Simulation summary

beta-cristobalite SiO2 (I-42d) by mBJ -> calculated band gap 9.1 eV; vs lab value: SiO2 (amorphous, fused silica): band gap = 9.0 eV (298 K)
cubic barium dichloride by HSE06@PBE -> calculated band gap 6.9 eV
AlBNP (P3m1), uniaxially strained by -1.5% along [1$\bar{1}$00] by HSE06 -> calculated band gap 1.8 eV
In$_{2}$BP$_{3}$ (I$\bar{4}$m2) by PBE0@PBE -> calculated band gap 1.7 eV
Li3Ga2 (R-3m), +5.4% shear strain between [0001] and [11-20] by RPBE+SOC -> calculated band gap 0.0 eV
half-Heusler HfPtGe, uniaxially strained by +2.4% along [001] by HSE06@PBE -> calculated band gap 1.3 eV
cubic barium difluoride (Fm$\bar{3}$m) by B3LYP -> calculated band gap 9.1 eV; vs lab value: band gap = 11.0 eV (cubic fluorite)
rocksalt lead monoselenide (Fm$\bar{3}$m) by GW (G0W0 from PBE) -> calculated band gap 0.6 eV; vs lab value: band gap = 0.26 eV (NaCl type, at L)
2H-stannic sulfide, biaxial ε$_{∥}$ = -1%, (0001) plane by PBE0@PBE -> calculated band gap 2.8 eV; vs lab value: unstrained SnS2 (2H, P-3m1): band gap = 2.2 eV (indirect)
scandium monosulphide (P6$_{3}$/mmc) by PBEsol -> calculated band gap 0.0 eV; vs lab value: ScS (Fm-3m): band gap = 0 eV (a metal, no gap)
Na2O (Fm-3m), -1% uniaxial strain along [001] by optB88-vdW -> calculated band gap 2.1 eV
CsCl-type IrGa (Pm$\bar{3}$m) by PBEsol -> calculated band gap 0.0 eV
zinc monoxide, biaxial ε$_{∥}$ = +1.2%, (0001) plane by GW (G0W0 from PBE) -> calculated band gap 2.0 eV; vs lab value: unstrained ZnO (wurtzite, P63mc): band gap = 3.2 eV
CuAu-ordered GaP$_{0.5}$As$_{0.5}$ (P$\bar{4}$m2) by PBE0@PBE -> calculated band gap 2.5 eV; vs lab value: GaP0.5As0.5 (alloy, F-43m): band gap = 2.0 eV (300 K)
fergusonite LaNbO4 (C2/c) by vdW-DF -> calculated band gap 3.8 eV; vs lab value: band gap = 4.35 eV (monoclinic fergusonite, powder, UV-vis diffuse reflectance)
cubic SrF2 (Fm-3m), at 10 GPa by HSE06+D3(BJ) -> calculated band gap 9.8 eV
Ca$_{3}$NSb (Pm$\bar{3}$m) by PBE+D3 -> calculated band gap 0.4 eV
carborundum (P3m1) by HSE06 -> calculated band gap 1.5 eV; vs lab value: SiC (4H, P63mc): band gap = 3.2 eV (300 K)
ferroelectric sodium nitrite, [010]–[100] shear strain: +1.5% by PBE -> calculated band gap 2.5 eV; vs lab value: unstrained NaNO2 (Imm2): optical gap = 3.22 eV (77 K, optical absorption onset)
zinc telluride, biaxial ε$_{∥}$ = +3%, (001) plane by HSE06 -> calculated band gap 2.0 eV; vs lab value: unstrained ZnTe (cubic, F-43m): band gap = 2.28 eV (300 K, direct)
cubic Laves phase Au$_{2}$Na by PBE -> calculated band gap 0.0 eV
c-boron monoarsenide, biaxial ε$_{∥}$ = -2.4%, (001) plane by GW (G0W0 from PBE) -> calculated band gap 1.5 eV; vs lab value: unstrained BAs (cubic (zinc blende), F-43m): band gap = 1.82 eV (single crystal, 300 K, UV-visible absorption)
hexagonal zinc monosulfide, pressure: 2.5 GPa by GW (G0W0 from PBE) -> calculated band gap 3.6 eV; vs lab value: ZnS (2H, P63mc) at ambient pressure: band gap = 3.91 eV (2 K, gap at Gamma)
boron nitride (P$\bar{6}$m2) by GW (G0W0 from PBE) -> calculated band gap 6.0 eV; vs lab value: optical gap = 6.04 eV (deep-UV cryogenic micro-photoluminescence of the exciton)
ordered Ga$_{0.5}$Al$_{0.5}$N (P4/mmm), uniaxial strain ∥ [001]: -3%, transverse dimensions constant by optB88-vdW -> calculated band gap 0.9 eV
WSi$_{2}$C$_{3}$ (P3m1) by PBE -> calculated band gap 0.0 eV
GaBP2 (P-4m2), +3% biaxial strain in the (001) plane by HSE06@PBE -> calculated band gap 1.4 eV
indium monophosphide, biaxial ε$_{∥}$ = -1%, (111) plane by GW (G0W0 from PBE) -> calculated band gap 1.3 eV; vs lab value: unstrained InP (F-43m): band gap = 1.34 eV (298 K)
elemental rubidium (I4/mmm) by PBEsol -> calculated band gap 0.0 eV; vs lab value: Rb (Im-3m): band gap = 0 eV (a metal, no gap)
ZrSiC2 (R3m), +2.25% uniaxial strain along [0001] by PBEsol+SOC -> calculated band gap 0.8 eV
sodium indate (R$\bar{3}$m) by AM05 -> calculated band gap 2.1 eV; vs lab value: optical gap = 3.85 eV (from a Tauc plot, at an unstated temperature, by diffuse reflectance, on a powder)
β-mercury(II) sulfide (F$\bar{4}$3m) by PBE0 -> calculated band gap 0.7 eV; vs lab value: HgS (F-43m): optical gap = 0.54 eV (film, absorption edge from transmission and reflection)